DFT results

Task: estimate the r2SCAN+rVV10 result for Sc<sub>2</sub>Si<sub>4</sub>O<sub>11</sub> (P-1, triclinic) (at p = 3 GPa).
Answer: average volume per atom 14 Å³ per atom

As measured, unstrained CaAgSb (Pnma) has a volume of 24.75 Å³/atom (diffraction).
Task: estimate the r2SCAN+D4+SOC result for CaAgSb (Pnma, orthorhombic) (+1% (001) biaxial strain).
Answer: average volume per atom 25 Å³ per atom

Task: estimate the DFT-HSE06 result for Cs<sub>2</sub>NaSbO<sub>4</sub> (I-4, tetragonal) (at p = 1.5 GPa).
Answer: average volume per atom 21 Å³ per atom

Q: What does DFT-HSE06 give for MnGaB (Cmmm, orthorhombic)?
A: The average volume per atom is 11 Å³ per atom.

Task: estimate the DFT-PBEsol result for SiSn (P63mc).
Answer: average volume per atom 27 Å³ per atom

Q: What does rev-vdW-DF2 give for AlInSe3 (R3m)?
A: The average volume per atom is 25 Å³ per atom.

Q: What does DFT-PBEsol give for Ti<sub>4</sub>N<sub>5</sub> (I4/m, tetragonal)?
A: The average volume per atom is 10 Å³ per atom.

When unstrained TaSe2 (P63/mmc) is measured, the volume is 21.75 Å³/atom (diffraction).
Q: What does rVV10 give for 6R-TaSe<sub>2</sub> (R3m, rhombohedral) (+0.5% (0001) biaxial strain)?
A: The average volume per atom is 23 Å³ per atom.

Q: What does DFT-HSE06 give for Y3Co3Sn (Cmcm) (remark: doubtful: the cell isn't fully relaxed)?
A: The average volume per atom is 22 Å³ per atom.

Task: estimate the PET-OMat-S (machine-learned potential) result for LaOs<sub>4</sub>As<sub>12</sub> (Im-3, cubic).
Answer: average volume per atom 19 Å³ per atom

Q: What does DFT-HSE06 give for tetragonal tungsten bronze K<sub>3</sub>Li<sub>2</sub>Nb<sub>5</sub>O<sub>15</sub> (P4/mbm, tetragonal) (+1.5% (110) biaxial strain)?
A: The average volume per atom is 13 Å³ per atom.

Q: What does PET-OMat-S (machine-learned potential) give for Nb5VCoAg (Pmm2)?
A: The average volume per atom is 17 Å³ per atom.